## beta-BiI (C2/m)
LDA results
volume per atom: 38.2 Å³/atom
experiment: volume 39.78 Å³/atom (diffraction)

## α-NaN3, at 3 GPa
GGA-PBEsol results
volume per atom: 12.6 Å³/atom

## tetragonal MgCd4Se2Te3 (I-4m2), +1.5% uniaxial strain along [110]
GGA-PBEsol results
length of lattice vector a: 4.508 Å
c lattice constant: 30.80 Å
volumetric mass density: 5.385 g cm⁻³
average nearest-neighbor distance ⟨dNN⟩: 2.712 Å
shortest bond length from Mg to its first coordination sphere: 2.596 Å
first-shell Mg bond distance (max.): 2.596 Å

## RbF (F-43m)
GGA-PBEsol results
static dielectric constant: 4.0
experiment: RbF (NaCl type, Fm-3m): static permittivity 6.48

## monoclinic In2GeSiO7 (Cm), +1.2% biaxial strain in the (001) plane
GGA-PBE results
strain energy per atom: 1.661 meV per atom
average in-plane stress (tensile positive): 1.934 GPa

## orthorhombic LiEuAs (Pnma)
PBE+U results
magnetization M: 2.33 μB per atom

## hexagonal NbP (P-6m2)
PET-OMat-S (machine-learned potential) results
remark: without LO-TO splitting
ω_max(Γ): 363 1/cm
experiment: NbP (non-centrosymmetric body-centred tetragonal (NbAs type), I41md): highest zone-centre phonon 389.2 cm⁻¹ (single crystal, 300 K, polarized micro-Raman)

## rhombohedral Co2PdNi4 (R-3m), -1.2% biaxial strain in the (0001) plane
GGA-PBE results
magnetization M: 0.89 μB per atom

## FeTaO4 (C2/m)
GGA-PBEsol results
volume per atom: 12.9 Å³/atom

## cubic Si3N4, +1% biaxial strain in the (001) plane
GFN1-xTB (tight binding) results
calculated direct gap Eg,dir: 4.361 eV
experiment: unstrained Si3N4 (Fd-3m): band gap 4.85 eV (powder, soft X-ray emission and absorption)

## alpha-alane (AlH3), +2% uniaxial strain along [0001]
GGA-PBE results
remark: doubtful
hole effective mass (harmonic mean over directions): 2.448 m_e

## monoclinic InBeN (P21/c)
GGA-PBEsol results
average In-site bond length (11 nearest neighbors): 2.887 Å